First-principles data

compound & space group & case & method & remark & result & lab value \\
\hline
Li$_2$RbCs$_3$P$_2$ & Pm & +1.5% [100] uniaxial strain & PET-OMAD-S (machine-learned potential) & - & E$_{strained}$ − E$_{unstrained}$ 0.340 meV atom⁻¹; uniaxial stress σ (positive in tension) 0.210 GPa & - \\
CrC2 & P6/mmm & - & DFT (PBEsol) & not the ground state & net magnetic moment μ 0.66 μ_B/atom & - \\
AlGaB$_2$N$_4$ & R3m & pressurized to 6 GPa & DFT (r2SCAN) & - & computed minimum direct band gap 4.175 eV & - \\
CdLi$_2$SiSe$_2$STe & Cm & +0.8% (001) biaxial strain & DFT (r2SCAN) & - & cell length a 8.286 angstrom; b lattice parameter 8.237 angstrom; c 6.999 angstrom; calculated density 3.980 g/cm3; mean nearest-neighbour distance 2.355 angstrom; minimum first-shell distance around Te 2.519 angstrom & - \\
Mo$_2$W$_2$SiGe$_7$ & I4mm & - & hybrid DFT (HSE06) & - & electronic density of states near the Fermi level (within about 0.4 eV) 0.121 states/eV per atom; formation energy referenced to the P4/mmm phases of WMoGe$_4$ and WMoSi$_4$ 12.09 meV atom⁻¹ & - \\
Bi2O2Te & I4/mmm & +3% uniaxial strain along [001] & PET-MAD-S 1.6 (machine-learned potential) & - & lowest Γ-point phonon frequency excluding acoustic modes (imaginary reported as negative) 18.95 cm⁻¹ & - \\
famatinite-type Cu$_3$AsSe$_4$ & - & - & PBEsol+SOC & - & electronic density of states near the Fermi level (within about 0.2 eV) 0.305 states/eV per atom & - \\
Ag2ZnSiS4 & I-42m & - & hybrid DFT (HSE06) & - & computed minimum direct band gap 2.499 eV; reciprocal of the direction-averaged inverse hole effective mass 1.048 m_0 & Ag2ZnSiS4 (Pc): optical gap 3.28 eV (at an unstated temperature, by diffuse reflectance spectroscopy) \\
Al$_2$RhRu$_2$Mo & P4mm & - & revTPSS & - & ΔH$_f$ -0.52 eV atom⁻¹ & - \\
Ga$_2$InSc$_2$N$_5$ & C2/m & cell parameters taken from Sc$_2$InAl$_2$N$_5$ & TASK & - & computed minimum direct band gap 2.958 eV & - \\
indium vanadate-III & - & shear strain of +1.5% between the [010] and [001] directions & PBEsol+DMFT & - & maximum PM-phase persistent d-shell moment 0.000 μB; highest instantaneous on-site magnetic moment of the d electrons 1.476 μB & - \\
BiTeF & P3m1 & - & DFT (LDA) & doubtful & electron effective mass 0.22 m_0 & - \\
Co$_4$IrNb & F$\bar{4}$3m & - & hybrid DFT (HSE06) & - & net magnetic moment μ 1.32 μ_B/atom & - \\
TiMo5 & Cmmm & - & r2SCAN+SOC & - & cell volume per atom 15.6 A^3/atom & - \\
RhW$_3$ & Pm$\bar{3}$m & - & DFT (PBEsol) & - & ΔH$_f$ 0.12 eV atom⁻¹ & - \\
AlMoV$_2$ & Ama2 & - & HSE12+SOC & - & electronic density of states near the Fermi level (within about 0.2 eV) 0.448 states/eV per atom & - \\
LaAg5 & P6/mmm & - & DFT (PBEsol) & - & cell volume per atom 20.5 A^3/atom & - \\
HgBeS$_2$ & Pmc2$_1$ & - & hybrid DFT (HSE06) & - & computed minimum direct band gap 2.118 eV & - \\
ScLuCF$_2$ & C2/m & - & rev-vdW-DF2 & doubtful & electron effective mass 0.60 m_0 & - \\
Sn$_4$SSe$_2$Te & P4mm & - & DFT (PBEsol) & - & lowest Γ-point phonon frequency excluding acoustic modes (imaginary reported as negative) -70.26 cm⁻¹ & - \\
AuTiZr$_2$ & P4/mmm & +1.6% biaxial strain in (100), no Poisson relaxation & PET-OMat-S (machine-learned potential) & - & lowest Γ-point phonon frequency excluding acoustic modes (imaginary reported as negative) 79.61 cm⁻¹ & - \\
Nb3WC2N2 & Pmm2 & - & DFT (r2SCAN) & - & calculated density 9.817 g/cm3; mean nearest-neighbour distance 2.160 angstrom; cell length a 3.147 angstrom; b lattice parameter 4.390 angstrom; c 6.301 angstrom; average W-site bond length (6 nearest neighbors) 2.216 angstrom & - \\
zinc(II) selenide & R3m & - & hybrid DFT (HSE06) & - & computed electronic band gap 2.52 eV & ZnSe (F-43m): band gap 2.7 eV (p-type) \\
AgAlS2 & P3m1 & -1.5% biaxial strain in the (0001) plane & DFT (r2SCAN) & without LO-TO splitting & highest optical phonon frequency at Γ 459 cm⁻¹ & - \\